Simulation summary

| formula | space group | case | observed | method | remark | result |
|---|---|---|---|---|---|---|
| K2CdGeSe3S | Cmc21, #36 | - | - | HSE06 | - | energy difference ΔE with respect to the Cm ordered configuration -0.391 meV/atom |
| C6H11NO5 | P1, #1 | - | - | PBE0 | - | calculated Eg^dir 7.528 eV |
| β-PbO | Pbcm | at 1 GPa | PbO (P4/nmm) at ambient pressure: smallest direct gap = 2.84 eV (300 K, optical absorption) | SCAN+rVV10 | - | calculated Eg^dir 2.553 eV |
| ordered Cs0.4Na0.2Li0.4Br | P1, #1 | uniaxial strain ∥ [100]: -1.5% | - | r²SCAN | - | calculated Eg^dir 4.981 eV |
| Hf2Co3Ge | P63/mmc, #194 | - | - | BEEF-vdW | doubtful: it includes the strain energy of another functional's geometry | formation energy from the elements -0.47 eV atom⁻¹ |
| Cu3NbSe4 | I-42m, #121 | - | - | PBEsol | - | formation energy from the elements -0.31 eV atom⁻¹ |
| elpasolite Cs2AgBiCl6 | - | - | - | evGW0@r2SCAN | - | calculated Eg^dir 4.588 eV |
| TaW3 | Immm, #71 | - | - | PET-OMAD-S (machine-learned potential) | - | lowest optical-branch frequency at the BZ center (negative for an imaginary mode) 136.6 cm-1 |